Calculated properties

crystal  space group  case  theory  result  lab value
NiVO4  C2/c  -  r2SCAN+U  crystallographic density Dx 4.30 g/cm3; E_hull (compound itself excluded from the hull) 122 meV per atom  -
orthorhombic V5P2N  Pbam  -  DFT (r2SCAN)  B0 235 GPa  -
calcite-type FeBO3  R-3c  -  DFT (r2SCAN)  cell volume per atom 9 Å³/atom  volume = 8.95 Å³/atom (diffraction)
NaGaSn2N4  I-42m  -  DFT (r2SCAN)  cell volume per atom 14 Å³/atom  -
tetragonal VRh8  I4/mmm  (211) face  DFT (r2SCAN)  vacuum work function 4.6 eV  -
O3-NaVO2  -  -  PBEsol+DMFT at 600 K, paramagnetic  instantaneous local moment (DFT+DMFT) 2.133 μ_B; long-time μ_loc (DMFT) 1.91 μ_B; paramagnetic DMFT band gap 0.8 eV  -
anti-Ruddlesden–Popper Ca4Bi2O  -  -  AFQMC on the volume (with the RPA's size correction)  bulk modulus from auxiliary-field quantum Monte Carlo 48.5 GPa; volume from auxiliary-field quantum Monte Carlo 26.23 Å³/atom; relative AFQMC correction to the equilibrium volume 0.5 %  -
tetragonal LiScO2  I41/amd  -  DFT (r2SCAN)  cell volume per atom 10 Å³/atom  -